YRh$_{2}$NiB (P4/mmm, #123), under uniaxial strain of -1% in the [100] direction
functional: DFT (PBEsol)
remark: without LO-TO splitting
highest zone-center phonon: 573 cm-1

In$_{3}$PSb$_{2}$ (I$\bar{4}$m2, #119)
functional: hybrid DFT (HSE06)
remark: without LO-TO splitting
highest zone-center phonon: 282 cm-1

HfSiC$_{2}$ (R3m, #160)
functional: DFT (PBEsol)
remark: without LO-TO splitting
highest zone-center phonon: 780 cm-1

ordered GaAs$_{0.25}$Sb$_{0.75}$ (P$\bar{4}$m2, #115)
functional: DFT (r2SCAN)
remark: without LO-TO splitting
highest zone-center phonon: 245 cm-1

TaAgZnIn (P4mm, #99)
functional: HISS
remark: without LO-TO splitting
highest zone-center phonon: 201 cm-1

L21 TiCu$_{2}$Al
functional: optB88-vdW
remark: without LO-TO splitting
highest zone-center phonon: 270 cm-1

Ga$_{3}$Al$_{2}$BAs$_{6}$ (P3m1, #156), +0.8% (0001) biaxial strain
functional: DFT (r2SCAN)
remark: without LO-TO splitting
highest zone-center phonon: 635 cm-1

YRuCu (Imma), -1% biaxial strain in the (001) plane
functional: PET-OMat-S (machine-learned potential)
remark: without LO-TO splitting
highest zone-center phonon: 251 cm-1

hcp Ir (P63/mmc), +2.4% biaxial strain in the (11-20) plane
functional: DFT (PBEsol)
remark: without LO-TO splitting
highest zone-center phonon: 175 cm-1

SnZrPb2O7 (C2)
functional: MACE-MPA-0 (machine-learned potential)
remark: without LO-TO splitting
highest zone-center phonon: 608 cm-1

Hf2TaC3 (P-3m1)
functional: DFT (r2SCAN)
remark: without LO-TO splitting
highest zone-center phonon: 667 cm-1

ZrTiSnSe$_{6}$ (P3m1, #156)
functional: r2SCAN+D3(BJ)
remark: without LO-TO splitting
highest zone-center phonon: 275 cm-1

Ti2In (Cmcm), -2.25% biaxial strain in the (001) plane
functional: DFT (r2SCAN)
remark: without LO-TO splitting
highest zone-center phonon: 299 cm-1

LiY$_{2}$AuO$_{2}$Te$_{2}$ (P$\bar{4}$m2, #115)
functional: hybrid DFT (HSE06)
remark: without LO-TO splitting
highest zone-center phonon: 473 cm-1

Ga$_{2}$AlNAs$_{2}$ (I$\bar{4}$m2, #119)
functional: DFT (PBEsol)
remark: without LO-TO splitting
highest zone-center phonon: 456 cm-1

Mg$_{2}$GeO$_{4}$ (Fd$\bar{3}$m, #227), under uniaxial strain of +1.5% in the [001] direction
functional: BLYP
remark: without LO-TO splitting
highest zone-center phonon: 695 cm-1
measured: unstrained Mg2GeO4 (Fd-3m): highest zone-centre phonon = 777 cm⁻¹ (powder, Raman)

Cu2Hg2Sc2TeS5 (P1)
functional: hybrid DFT (HSE06)
remark: without LO-TO splitting
highest zone-center phonon: 357 cm-1

CdGaAsSe (R3m)
functional: hybrid DFT (HSE06)
remark: without LO-TO splitting
highest zone-center phonon: 247 cm-1

ScHfAl$_{4}$ (F$\bar{4}$3m, #216)
functional: DFT (r2SCAN)
remark: without LO-TO splitting
highest zone-center phonon: 495 cm-1

Pd$_{3}$Cu (Pmmm, #47)
functional: DFT (r2SCAN)
remark: without LO-TO splitting
highest zone-center phonon: 220 cm-1

NiAu$_{3}$ (P4/mmm, #123), -3% (001) biaxial strain
functional: MACE-MPA-0 (machine-learned potential)
remark: without LO-TO splitting
highest zone-center phonon: 187 cm-1

CaBiAsO$_{6}$ (P312, #149)
functional: DFT (r2SCAN)
remark: without LO-TO splitting
highest zone-center phonon: 663 cm-1

SrNi$_{2}$Si$_{2}$N (I4/mmm, #139), under uniaxial strain of +2% in the [100] direction
functional: MACE-MPA-0 (machine-learned potential)
remark: without LO-TO splitting
highest zone-center phonon: 707 cm-1

Au$_{3}$Cu (I4/mmm, #139)
functional: PET-OMAD-S (machine-learned potential)
remark: without LO-TO splitting
highest zone-center phonon: 162 cm-1